Simulation summary

1. Hg6STe5 (No. 21): GGA-PBEsol mean atomic volume 32.8 A^3/atom
2. CsLiSeO4 (F-43m): GGA-PBEsol enthalpy of formation -1.50 eV per atom
3. MgZnCdSe2Te (No. 1): GW (G0W0 from PBEsol) calculated VBM–CBM gap 2.12 eV
4. gamma-P3N5 (Imm2), -3% uniaxial strain along [100]: HSE calculated VBM–CBM gap 4.20 eV [experimental value: P3N5 (amorphous): optical gap = 5.1 eV (film, approximate value)]
5. orthorhombic tridymite (SiO2) (No. 20): PBEsol0 calculated VBM–CBM gap 8.14 eV [experimental value: SiO2 (phase not stated): band gap = 9.0 eV (indirect)]
6. CuInSiS4 (I-4), +1% biaxial strain in the (001) plane: vdW-DF-cx E_strained − E_unstrained 0.511 meV per atom, average in-plane normal stress (+ tensile, − compressive) 0.375 GPa
7. Cu3Sn (No. 194), under biaxial strain of +2% in the (0001) plane, other dimensions fixed: GGA-PBEsol (remark: without LO-TO splitting) highest-frequency Γ mode without LO–TO splitting 215 cm⁻¹
8. Ca3Se2Te (No. 164), under 1 GPa pressure: r²SCAN a 4.274 angstrom, c-axis length 10.50 angstrom, mass density 4.055 g/cc, average nearest-neighbor distance ⟨dNN⟩ 3.003 angstrom, shortest center-to-vertex distance in the Ca coordination polyhedron 2.979 angstrom, maximum first-shell bond length around calcium 3.119 angstrom
9. CdZn2S2Se (No. 21): PET-OMat-S+D3(BJ) (machine-learned potential) enthalpy of formation -0.63 eV per atom
10. L21 TiNi2In: r²SCAN (remark: without LO-TO splitting) highest-frequency Γ mode without LO–TO splitting 228 cm⁻¹
11. Cd2BeZnS3Se (No. 6): GGA-PBEsol mean atomic volume 21.1 A^3/atom
12. ordered In0.8Ga0.2P0.2As0.8 (No. 160): GGA-PBEsol isotropic shear modulus μ (Hill approximation) 29.07 GPa, Hill-averaged Young's modulus 75.00 GPa, elastic tensor component C11 102.9 GPa, elastic tensor component C12 40.05 GPa, elastic tensor component C13 33.85 GPa, elastic tensor component C33 114.1 GPa
13. ordered IrBiTe0.25Se0.75 (No. 146): mBEEF electron band mass 0.22 m_0
14. A15 Cr3Si: OFR2 mean atomic volume 11.1 A^3/atom [experimental value: volume = 11.81 Å³/atom (diffraction)]
15. MgScCuZn (No. 216): SCAN (remark: doubtful: it includes the strain energy of another functional's geometry) enthalpy of formation -0.34 eV per atom
16. TiZr2S2Se4 (No. 12), biaxially strained by +2.25% in the (010) plane: HSE06+D3(BJ) calculated minimum vertical band gap 0.902 eV